Calculated properties

* ZrO2 (Pca21), (100) surface, 10.5 Å film: DFT (LDA) (remark: doubtful: the cells may differ in a second way, such as a distortion that only some of them made, so their differences needn't come from the stated change) calculated band gap 3.44 eV [experiment: bulk ZrO2 (phase not stated): band gap = 5.8 eV]
* Ga2SeS (R3m), sheet, 4 layers: HSE06@PBE calculated band gap 1.86 eV
* cubic CsSrCl3 (Pm-3m): PBE0 calculated band gap 7.09 eV
* InAlPAs(11$\bar{2}$0) slab (P3m1), 4.1 Å film: rev-vdW-DF2 calculated band gap 1.86 eV
* hafnium germanate(001) slab (P2/c), 9.9 Å film: WC calculated band gap 2.53 eV
* zinc blende ZnS(110) slab, 7.6 Å film: DFT-PBEsol calculated band gap 2.47 eV [experiment: bulk ZnS (β, zincblende, F-43m): band gap = 3.84 eV]
* BiSbSeTe2 (P2/m): hybrid DFT (HSE06) calculated band gap 0.46 eV
* NbSeTe (P$\bar{3}$m1), 2D sheet, 1 layer: PBE+D3(BJ) calculated band gap 0.00 eV
* Ag2CO3 (P21/m), (001) surface, 14.8 Å film: HSE06@PBE calculated band gap 2.13 eV [experiment: bulk Ag2CO3 (monoclinic, P21/m): band gap = 2.5 eV]
* GeHfSiN$_{4}$ (P2$_{1}$/m): hybrid DFT (HSE06) calculated band gap 3.42 eV
* intermetallic Ni$_{2}$MnIn(110) slab (Fm$\bar{3}$m), 8.6 Å film: DFT-PBEsol calculated band gap 0.00 eV
* BPC$_{2}$(110) slab (P222$_{1}$), 11.4 Å film: vdW-DF-cx calculated band gap 0.39 eV
* magnesium cadmium oxide Mg$_{5}$CdO$_{6}$ (C2/m), (100) facet, 13.9 Å film: HSE06@PBE calculated band gap 2.55 eV
* 3R-tungsten(IV) sulfide (R3m), 2D sheet, 2 layers: HSE06@PBE calculated band gap 1.95 eV [experiment: WS2 (3-layer polytype, R3m): optical gap = 1.7 eV (nanostructure, 2 layers, photoluminescence)]
* Zr3Ti2N5 (C2/m), (100) surface, 7.1 Å film: DFT-PBE calculated band gap 0.00 eV
* InGaSeTe (R3m): r²SCAN+D3(BJ) calculated band gap 0.96 eV
* SnGeSi$_{4}$O$_{12}$ (C2): PBE0@PBE calculated band gap 6.55 eV
* cesium thallium bismuth oxide CsTlBi$_{2}$O$_{4}$ (C2): HSE06@PBE calculated band gap 3.39 eV
* titanium niobium boride TiNbB$_{2}$ (Amm2), (010) facet, 6.6 Å film: DFT (LDA) calculated band gap 0.00 eV
* In2ScN3 (Cmc21): HSEsol calculated band gap 1.84 eV
* fcc lanthanum metal(001) slab (Fm$\bar{3}$m), 20.4 Å film: DFT-PBEsol calculated band gap 0.00 eV [experiment: bulk La (fcc, Fm-3m): band gap = 0 eV (a metal, no gap)]
* PbCdTe2 (R-3m), (11-20) surface, 4.5 Å film: DFT-PBE calculated band gap 1.06 eV
* Mg2STe (P3m1): hybrid DFT (HSE06) calculated band gap 2.38 eV
* cadmium zinc telluride CdZn$_{4}$Te$_{5}$ (Cm): HSE06@PBE calculated band gap 1.78 eV
* Zr$_{2}$GeSiO$_{8}$ (I$\bar{4}$): LAK calculated band gap 4.71 eV
* 2H-aluminum monophosphide: DFT-PBE calculated band gap 1.96 eV [experiment: AlP (F-43m): band gap = 2.45 eV (300 K, indirect absorption edge)]
* Ga$_{3}$Al$_{3}$Sb$_{3}$Bi$_{2}$As (Cm): DFT (LDA) calculated band gap 0.00 eV
* Sr2ZrTiO6 (I4/m), (100) surface, 8.5 Å film: DFT (r2SCAN) calculated band gap 3.36 eV
* aluminum gallium arsenide Al$_{3}$GaAs$_{4}$ (P$\bar{4}$3m): GW (G0W0@PBE) calculated band gap 1.70 eV [experiment: Ga0.25Al0.75As (alloy, F-43m): band gap = 2.0 eV (300 K, indirect, Schottky barrier photoresponse)]
* Fe3CoPtNi (P3m1), (11-20) surface, 7.9 Å film: DFT (LDA) calculated band gap 0.00 eV
* niobium palladium silicide NbPdSi (Pnma), (001) facet, 15.0 Å film: DFT-PBE calculated band gap 0.00 eV
* potassium mercury phosphide K$_{4}$HgP$_{2}$ (R$\bar{3}$m), (11$\bar{2}$0) facet, 11.2 Å film: HSE06@PBE calculated band gap 1.22 eV